When Pd substituting for Ni (next to 2 Au and 10 Ni) in AuNi8 (space group No. 139) (12.5% Pd doping) is calculated with r²SCAN, the lattice constant a is 7.677 Å, the lattice constant c is 3.635 Å, the mean distance from the doped site to its 12 nearest neighbours is 2.608 Å and the change in volume per atom is 4.954 %. When Ba4SrO5 (space group I4/m) is calculated with r²SCAN, the lattice constant a is 8.649 Å and the lattice constant c is 5.471 Å. We ran r²SCAN on Lu substituting for Ti in L12 Rh3Ti (25% Lu doping) and found that its lattice constant a is 3.861 Å, its mean distance from the doped site to its 12 nearest neighbours is 2.796 Å and its change in volume per atom is 3.227 %. When Cu substituting for Pt (site 1 of 2) in Ba6Pt2PdAu (space group R3) (1 in 6) is calculated with r²SCAN, the lattice constant a is 7.935 Å, the lattice constant c is 22.44 Å, the mean distance from the doped site to its 6 nearest neighbours is 3.291 Å and the change in volume per atom is 0.744 %. When Pb substituting for Bi in BiZnTi6 (space group No. 200) (1/4 substitution) is calculated with r²SCAN, the lattice constant a is 5.172 Å, the mean distance from the doped site to its 12 nearest neighbours is 2.905 Å and the change in volume per atom is -0.131 %. We ran r²SCAN on P substituting for N in Y5N (space group No. 166) (1/4 substitution) and found that its lattice constant a is 3.607 Å, its lattice constant c is 44.97 Å, its mean distance from the doped site to its 6 nearest neighbours is 2.641 Å and its change in volume per atom is 4.499 %. We ran r²SCAN on Fe3CrTa2 (space group No. 166) and found that its lattice constant a is 4.823 Å and its lattice constant c is 12.14 Å. When Mn substituting for vanadium in GaVMgO4 (space group No. 74) (1/4 substitution) is calculated with r²SCAN, the lattice constant a is 5.922 Å, the lattice constant b is 5.870 Å, the lattice constant c is 8.282 Å, the mean distance from the doped site to its 6 nearest neighbours is 2.038 Å and the change in volume per atom is 0.542 %. When KSmPdO3 (C2/m) is measured, a = 13.101, b = 3.928, c = 7.34 Å (294 K, X-ray diffraction, on the paper's own axes). When KSmPdO3 (space group C2/m) is calculated with GGA-PBEsol, the lattice constant a is 13.05 Å, the lattice constant b is 3.891 Å, the lattice constant c is 7.331 Å, the density is 6.342 g/cm³, the mean distance to the nearest neighbour is 2.149 Å and the β of the conventional cell is 104.7 °. When MoRu4Al3 (space group I4/mmm) is calculated with r²SCAN, the lattice constant a is 4.257 Å and the lattice constant c is 12.04 Å. We ran r²SCAN on BaTiPt (space group P4/nmm) and found that its lattice constant a is 4.549 Å, its lattice constant c is 7.718 Å, its density is 7.907 g/cm³, its mean distance to the nearest neighbour is 2.895 Å and its shortest distance between two atoms is 2.573 Å. When Se substituting for Li in ferroelectric LN (space group No. 161) (1/8 substitution) is calculated with r²SCAN, the lattice constant a is 5.219 Å, the lattice constant c is 13.78 Å, the mean distance from the doped site to its 6 nearest neighbours is 2.444 Å and the change in volume per atom is 2.458 %. We ran r²SCAN on In substituting for Ge in CoSnGe (space group No. 216) (1/8 substitution) and found that its lattice constant a is 5.924 Å, its mean distance from the doped site to its 4 nearest neighbours is 2.648 Å and its change in volume per atom is 1.681 %. We ran r²SCAN on Sb substituting for Bi (site 1 of 2) in Ni2InBi (space group P-6m2) (1 in 9) and found that its lattice constant a is 5.354 Å, its lattice constant c is 8.620 Å, its mean distance from the doped site to its 6 nearest neighbours is 2.617 Å and its change in volume per atom is -0.677 %. We ran rVV10 on Co substituting for Ni in NiS6F2 (space group C2/m) (1 in 4) (remark: not the ground state) and found that its lattice constant a is 8.441 Å, its lattice constant b is 10.79 Å, its lattice constant c is 3.539 Å, its mean distance from the doped site to its 6 nearest neighbours is 2.253 Å and its change in volume per atom is 0.279 %. When Bi substituting for Sn in Sn3LaBa4O12 (space group No. 229) (1/6 substitution) is calculated with r²SCAN, the lattice constant a is 8.553 Å, the mean distance from the doped site to its 6 nearest neighbours is 2.095 Å and the change in volume per atom is 0.572 %. When Cd substituting for Ga (site 4 of 4) in Ga7N2P5 (space group No. 119) (7.14% Cd doping) is calculated with r²SCAN, the lattice constant a is 3.670 Å, the lattice constant c is 36.66 Å, the mean distance from the doped site to its 4 nearest neighbours is 2.475 Å and the change in volume per atom is 1.483 %. When Al2GaAsSb2 (space group No. 119) is calculated with HSE, the lattice constant a is 4.248 Å, the lattice constant c is 17.93 Å, the density is 4.539 g/cm³, the mean distance to the nearest neighbour is 2.576 Å and the shortest distance between two atoms is 2.518 Å. When Cu4MgCa2Si3 (space group No. 115) is calculated with r²SCAN, the lattice constant a is 4.082 Å and the lattice constant c is 10.09 Å. When Cd7MgSe3Te5 (space group No. 8) is calculated with r²SCAN, the lattice constant a is 14.74 Å, the lattice constant b is 9.008 Å and the lattice constant c is 7.817 Å. We ran r2SCAN+D3(BJ) on As substituting for Te (site 5 of 5) in Bi4STe5 (space group P1) (1 in 15) and found that its lattice constant a is 4.291 Å, its lattice constant b is 7.461 Å, its lattice constant c is 10.55 Å, its mean distance from the doped site to its 3 nearest neighbours is 2.844 Å and its change in volume per atom is -2.766 %. When Hg substituting for Cu in rhombohedral perovskite CuLaO3 (1/8 substitution) is calculated with r²SCAN, the lattice constant a is 5.568 Å, the lattice constant c is 13.28 Å, the mean distance from the doped site to its 6 nearest neighbours is 2.166 Å and the change in volume per atom is 3.841 %. When Mn substituting for Ti in NbTa4TiC6 (space group No. 25) (1/4 substitution) is calculated with r²SCAN, the lattice constant a is 3.141 Å, the lattice constant b is 4.451 Å, the lattice constant c is 9.419 Å, the mean distance from the doped site to its 6 nearest neighbours is 2.197 Å and the change in volume per atom is -0.084 %. We ran HSE on yttrium zirconate (Y2Zr2O7) (space group No. 12) and found that its lattice constant a is 6.888 Å, its lattice constant b is 9.505 Å, its lattice constant c is 5.561 Å, its density is 4.377 g/cm³, its mean distance to the nearest neighbour is 2.020 Å and its β of the conventional cell is 100.2 °. When Si substituting for C (next to 3 Mo and 3 Ti) in Mo3TiC2N2 (space group No. 156) (1/8 substitution) is calculated with r²SCAN, the lattice constant a is 2.919 Å, the lattice constant c is 11.42 Å, the mean distance from the doped site to its 6 nearest neighbours is 2.367 Å and the change in volume per atom is 3.388 %. When W substituting for Ta (site 3 of 3) in Al2Ta5ZrC4 (space group No. 164) (1/20 substitution) is calculated with r²SCAN, the lattice constant a is 3.120 Å, the lattice constant c is 19.23 Å, the mean distance from the doped site to its 6 nearest neighbours is 2.204 Å and the change in volume per atom is -0.284 %. When AlNb2Ta (space group No. 123) is calculated with r²SCAN, the lattice constant a is 3.396 Å, the lattice constant c is 6.043 Å, the density is 9.383 g/cm³, the mean distance to the nearest neighbour is 2.827 Å and the shortest distance between two atoms is 2.817 Å. Experiment gives RhMn (Pm-3m) a = 3.051 Å (β (CsCl type), quenched from 900/550 °C). When CsCl-type RhMn is calculated with GGA-PBEsol, the lattice constant a is 2.987 Å. Experiment gives TiO (P-62m) a = 4.994, c = 2.877 Å (single crystal, X-ray diffraction). When ε-titanium(II) oxide is calculated with GGA-PBEsol, the lattice constant a is 4.957 Å and the lattice constant c is 2.838 Å. We ran GGA-PBEsol on S substituting for Se in spinel MnLu2Se4 (12.5% S doping) and found that its lattice constant a is 11.19 Å, its mean distance from the doped site to its 4 nearest neighbours is 2.605 Å and its change in volume per atom is -1.769 %. We ran r²SCAN on SnZr3 (space group No. 221) and found that its lattice constant a is 4.468 Å, its density is 7.303 g/cm³, its mean distance to the nearest neighbour is 3.160 Å and its mean distance from Zr to its 12 nearest neighbours is 3.160 Å. We ran r²SCAN on Ba4IrS6 (space group R-3c) and found that its lattice constant a is 11.83 Å, its lattice constant c is 14.79 Å, its density is 5.187 g/cm³, its mean distance to the nearest neighbour is 2.699 Å and its mean distance from Ba to its 6 nearest neighbours is 3.171 Å.